rVV10 predicts that Zn$_2$MnI$_6$ (P-31m) has a magnetic moment per atom of 0.56 μB/atom.

optB86b-vdW predicts that MgCuZnCdSe4 (I-4) has a N(E) within ~0.2 eV of E$_F$ of 0.670 states/eV per atom.

DFT (r2SCAN) predicts that BaTiWO$_6$ (P312) (remark: without LO-TO splitting) has a highest optical phonon frequency at Γ of 806 1/cm.

rigid-ion Morse (force field) gives Ti2SnO6 (Ima2) (remark: without LO-TO splitting) a highest optical phonon frequency at Γ of 947 1/cm.

PET-MAD-S 1.6+D3(BJ) (machine-learned potential) predicts that Ba$_4$Te$_3$O (Pm-3m) has a polycrystalline longitudinal sound velocity of 3.601 km s⁻¹, a v$_t$ (polycrystal) of 2.140 km s⁻¹ and a θ$_D$ from the mean sound velocity of 208.2 K.

DFT-PBEsol gives Heusler TiRu2Sn (Fm-3m) a N(E) within ~0.2 eV of E$_F$ of 0.132 states/eV per atom and a Fermi velocity averaged over the Fermi surface of 2.077 10⁵ m/s.

DFT (LDA) predicts that LaSeF (P6$_3$mc) has a theoretical minimum direct energy gap of 2.595 eV. When LaSeF (P4/nmm) is measured, the band gap is 2.2 eV.

SOGGA11 gives ordered In$_{0.8}$Ga$_{0.2}$As (Imm2) (remark: without LO-TO splitting) a highest optical phonon frequency at Γ of 250 1/cm. In experiments on In0.8Ga0.2As (alloy, F-43m), the highest zone-centre phonon is 250 cm⁻¹ (far-infrared reflectivity).

DFT (r2SCAN) gives Ga$_4$AlInN$_2$As$_4$ (P1) an E$_{form}$ of -0.34 eV atom⁻¹.

rVV10 gives ordered SnS$_{1.5}$Se$_{0.5}$ (P-3m1) an E$_{form}$ of -0.44 eV atom⁻¹.

DFT-PBEsol predicts that TiNb$_2$Si$_2$C$_5$ (P3m1) has an E$_{form}$ of -0.02 eV atom⁻¹.

optB88-vdW predicts that Al$_4$BAs$_3$Sb$_2$ (Cm) has a theoretical minimum direct energy gap of 0.783 eV.

DFT-PBEsol gives CaZnAsN (P4/nmm) (using the CaNiAsN cell parameters) a N(E) within ~0.2 eV of E$_F$ of 0.222 states/eV per atom.

DD-RSH-CAM predicts that CaAl2Ge2O8 (P-3) has a theoretical bandgap energy of 8.29 eV.

r2SCAN+SOC gives BaAg$_2$Ga$_2$ (I4/mmm) a volume of 23.4 Å³/atom.

r2SCANh gives FrOsF$_6$ (R-3m) (ε$_{biax}$ = -2% in the (10-10) plane) a maximum site-projected spin moment of 1.706 μ_B, an elastic strain energy of 1.585 meV/atom and an average in-plane stress (tensile positive) of -0.674 GPa.